DFT results

[r2SCAN+rVV10] CrB-type LaGa (#63) (remark: the magnetic order is undecided): maximum local magnetic moment = 0.04 Bohr magnetons, μ_0M_s = 0.02 T, absolute spin polarisation at the Fermi level = 47 %, E(lowest non-FM order) − E(FM) = 1 meV per magnetic atom
[r²SCAN] Zr3Cu2Zn (#227): bulk modulus B = 118 GPa
[HSE] CdIn4Sb4Se (R3m): theoretical lowest direct bandgap = 0.32 eV
[r2SCAN+rVV10] K2ReF8 (#62): theoretical density = 4.58 g/cm3, energy relative to the most stable decomposition products = -94 meV/atom, E_coh per atom = 4.31 eV/atom [measured: density = 4.35 g/cm³]
[r²SCAN] NaNd(CO3)2 (#26): theoretical density = 4.15 g/cm3, energy relative to the most stable decomposition products = -28 meV/atom
[r²SCAN] CuNbO3F (#2): atomic volume = 12 Å³ per atom [measured: volume = 12.44 Å³/atom (diffraction)]
[r²SCAN] Mg5Au2Cd4 (#12), neutral cadmium-site vacancy: net magnetic moment of the vacancy supercell relative to the pristine supercell = 0.00 Bohr magnetons
[r2SCAN+rVV10] AcSb (#225): net magnetization = 0.0 μB per atom
[HSE] rhombohedral Bi2Te3 (#166): theoretical lowest direct bandgap = 0.85 eV, theoretical SOC-corrected band gap = 0.09 eV [measured: smallest direct gap = 0.18 eV, band gap = 0.13 eV (trigonal)]
[r²SCAN] LiAlSi (#216): theoretical density = 1.99 g/cm3, energy relative to the most stable decomposition products = -102 meV/atom, E_coh per atom = 3.54 eV/atom
[r2SCAN+rVV10] BaPb3O4 (#164): theoretical density = 7.10 g/cm3, energy relative to the most stable decomposition products = 132 meV/atom, E_coh per atom = 4.45 eV/atom
[r²SCAN] Hf18Cu24Si12B (Amm2), no spin: theoretical band gap E_g = 0.0 eV